First-principles data

Within r²SCAN+D4+SOC, the Cd₂MgS₂Te(11-20) surface (P3m1) (slab thickness = 8.5 Å) (remark: doubtful: it includes the strain energy of another functional's geometry) is found to have a specific surface energy of 0.42 J/m2. Within DFT (r2SCAN), the (101) surface of Zr3Fe2Au (P4/mmm) (11.8 Å film) (remark: doubtful: it includes the strain energy of another functional's geometry) is found to have a specific surface energy of 2.08 J/m2. Sn₃Lu₅O (Fmmm) was studied in GAM, where its density of states within about 0.4 eV of the Fermi energy equals 0.595 states/eV per atom. Bi₂S₃O₁₂ (C2/c) was studied in DFT (r2SCAN), where its length of lattice vector a equals 17.42 Å, its lattice constant b equals 6.807 Å, its length of lattice vector c equals 8.348 Å and its ∠(a, c) of the conventional cell equals 101.5 deg. In the lab, it shows a = 17.338, b = 6.778, c = 8.31 Å (X-ray powder diffraction, on the paper's own axes).